Formula & Space group & Case & observed & Theory & Result \\
\hline
Ti$_4$C$_3$N & No. 221 & - & - & DFT (PBEsol) & density of states within about 0.4 eV of the Fermi level 0.241 states/eV per atom \\
AuCuO & Cmme & neutral O vacancy, 24-atom cell & - & DFT (PBE) & mean outward shift of the defect site's first shell of neighbours -0.356 Å; largest shift of a host atom 0.476 Å \\
Cd$_2$AsCl(11$\bar{2}$0) & No. 156 & slab thickness = 4.5 Å & - & DFT (PBE) & electron affinity 3.74 eV \\
ordered WSe$_{0.5}$Te$_{1.5}$ & No. 6 & - & - & r2SCAN+D3(BJ) & density of states within about 0.4 eV of the Fermi level 0.223 states/eV per atom \\
rutile HfO$_2$(100) & No. 136 & slab thickness = 7.3 Å & - & DFT (PBE) & mean distance to the nearest neighbour 2.024 Å; distance between the film's outermost nuclei 6.863 Å; shortest distance between two atoms 1.998 Å \\
ordered Cd$_{0.5}$Zn$_{0.5}$Cl$_2$ & No. 12 & two-dimensional (2D) nanosheet, 1L & - & PBEsol+D3(BJ) & electron affinity 3.76 eV \\
MgZnO2 & P3m1 & (11-20) surface, 6.5 Å film & MgZnO2 (alloy, P63mc): band gap 4.5 eV (film) & HSE06 hybrid DFT & computed smallest direct gap 3.891 eV \\
HfZr$_2$S$_6$ & - & neutral V$_{S}$ (next to 1 Hf and 2 Zr) in a sheet, 27-atom supercell & - & DFT (PBEsol) & height between the outermost atoms 3.116 Å; mean outward shift of the defect site's first shell of neighbours 0.321 Å; largest shift of a host atom 0.327 Å \\